Simulation summary

Task: estimate the DFT-HSE06 result for K2AgOI (P4/mmm).
Answer: volume 27.1 Å³/atom

Task: estimate the DFT-r2SCAN result for Au3Cu5 (Cmmm) (-1.2% biaxial strain in the (001) plane).
Answer: volume 13.7 Å³/atom

Q: What does PET-MAD-S 1.6 (machine-learned potential) give for cesium nitrate (Pmmn) (-1% biaxial strain in the (100) plane)?
A: The volume is 17.3 Å³/atom.
Experiment gives unstrained CsNO3 (P31) a volume of 18.00 Å³/atom (diffraction).

Task: estimate the r2SCAN+SOC result for ordered Cd0.8Hg0.2S0.2Se0.8 (R3m).
Answer: volume 28.2 Å³/atom

Task: estimate the PET-MAD-S 1.6+D3(BJ) (machine-learned potential) result for MgPb2I6 (C2/m) (+1.5% uniaxial strain along [010]).
Answer: volume 40.4 Å³/atom

Task: estimate the DFT-PBEsol result for dihafnium silicide (I4/mcm).
Answer: volume 18.2 Å³/atom

Task: estimate the DFT-r2SCAN result for Y3Sc2InN6 (C2/m) (+3.6% uniaxial strain along [010]).
Answer: volume 13.6 Å³/atom

Q: What does DFT-r2SCAN give for NaScBi2O6 (R3) (+1.5% biaxial strain in the (0001) plane)?
A: The volume is 14.2 Å³/atom.

Q: What does vdW-DF2 give for Mo2RhCu (P4/mmm)?
A: The volume is 15.4 Å³/atom.

Task: estimate the DFT-r2SCAN result for CdSe (Fm-3m) (+1% biaxial strain in the (001) plane).
Answer: volume 23.3 Å³/atom
When unstrained CdSe (P63mc) is measured, the volume is 28.05 Å³/atom (diffraction).

Task: estimate the TM result for Ti2AlC MAX phase (P63/mmc).
Answer: volume 13.7 Å³/atom

Q: What does Stillinger-Weber (force field) give for CdZn2Se3 (P31m)?
A: The volume is 24.3 Å³/atom.

Q: What does r2SCAN+SOC give for TaWNb (Amm2)?
A: The volume is 17.2 Å³/atom.

Q: What does r2SCAN+rVV10+SOC give for YBiSe2F2 (Pm)?
A: The volume is 20.5 Å³/atom.

Task: estimate the DFT-HSE06 result for BeCd2Hg2Te5 (P1).
Answer: volume 32.2 Å³/atom

Q: What does DFT (LDA) give for MnFeB2 (Amm2) (+4.5% biaxial strain in the (001) plane)?
A: The volume is 8.2 Å³/atom.